When unstrained Li3VO4 (Pmn21) is measured, the optical gap is 3.87 eV (single crystal, UV-visible transmission edge). LDA (VWN) predicts that monoclinic Li3VO4 in C2/m (at the lattice parameters of Li3NbO4) has a calculated energy gap of 1.14 eV.
revPBE0 gives rhombohedral Zn3Al2S5Se in R3 ((0001) plane strained biaxially by +3%, remaining dimensions unchanged) a calculated energy gap of 3.85 eV.
DFT-HSE06 predicts that tetragonal WMn2Zn in P4/mmm has a calculated energy gap of 0.00 eV.
LAK gives orthorhombic AlBiSe in Pnma a calculated energy gap of 0.85 eV.
MS1 predicts that Ni3Sb in P63/mmc (at 20 GPa) has a calculated energy gap of 0.00 eV.
DFT-HSE06 predicts that hexagonal ordered Hf2CTe0.5Se0.5 in P-6m2 has a calculated energy gap of 0.00 eV.
DFT-HSE06 gives orthorhombic ordered Rb0.25K0.75I in Cmmm (at the lattice parameters of RbTl3I4) a calculated energy gap of 4.87 eV.
DFT-HSE06 predicts that Pb2MnO3 in P-3m1 (on the lattice of Ba2MnO3) has a calculated energy gap of 1.14 eV.
rSCAN predicts that tetragonal KHBr2 in I4/mcm (+1.5% [001]/[100] shear strain) has a calculated energy gap of 5.17 eV.
PBEsol+DMFT predicts that tetragonal CaFe2B2 in I4/mmm (under 2 GPa) has a calculated energy gap of 0.00 eV.
DFT-HSE06 gives CsKTeF6 in P312 (+2.4% shear strain between [0001] and [11-20]) a calculated energy gap of 5.38 eV.
HSE06+D3(BJ) predicts that Cu4Sb4Se3STe4 in Pm has a calculated energy gap of 0.85 eV.
TASK gives monoclinic ordered In0.75Ga0.25P0.25Sb0.75 in Pm a calculated energy gap of 0.36 eV.
r2SCAN+rVV10 gives C24H15F6O8BiS8 in P-1 a calculated energy gap of 0.42 eV.
r2SCAN0 predicts that C8H6O4S2W in P-1 has a calculated energy gap of 3.46 eV.
DFT-HSE06 predicts that ZrTiTe4 in Cmc21 (at 1.5 GPa) has a calculated energy gap of 0.25 eV.